Computed values

Within r²SCAN+D3(BJ), AlAgMg (space group Cmcm) is found to have a computed electronic band gap of 0.00 eV. Within CAM-B3LYP, InGa3AlAs2Sb3 (space group Cm) (at 6 GPa) (remark: doubtful: the k-points may have missed a band edge, or a crossing of bands) is found to have a computed electronic band gap of 4.10 eV. Al$_{2}$Cd$_{2}$Se$_{5}$ (space group P$\bar{3}$m1) was studied in SCAN, where its computed electronic band gap equals 0.97 eV. SrRuCuSi2 (space group I-4m2) was studied in HSE06, where its computed electronic band gap equals 0.00 eV. Within HSE06, In$_{3}$BN$_{4}$ (space group P$\bar{4}$3m) (at a pressure of 3 GPa) is found to have a computed electronic band gap of 0.86 eV. Within PBEsol, MnGa (space group P213) (at 15 GPa) is found to have a computed electronic band gap of 0.00 eV. Within PBEsol, PbNa$_{2}$I$_{4}$ (space group Cmmm) (+1.2% (001) biaxial strain) is found to have a computed electronic band gap of 2.83 eV. CdI2-type hafnium(IV) sulfide (under uniaxial strain of +2% in the [1$\bar{1}$00] direction) was studied in r²SCAN+D3(BJ), where its computed electronic band gap equals 1.35 eV. In experiments on unstrained HfS2 (P-3m1), the band gap is 1.96 eV. elpasolite YNaCs$_{2}$I$_{6}$ was studied in GLLB-SC, where its computed electronic band gap equals 5.56 eV. In the lab, YNaCs2I6 (P21/c) shows an optical gap of 3.65 eV (powder, diffuse reflectance). HgGe2Sn2Te5 (space group Imm2) was studied in PBEsol, where its computed electronic band gap equals 0.00 eV. Within HSE06, CsRbCl2 (space group P4/mmm) is found to have a computed electronic band gap of 6.46 eV. Within PBE0, InGaB3As5 (space group Cm) is found to have a computed electronic band gap of 1.41 eV.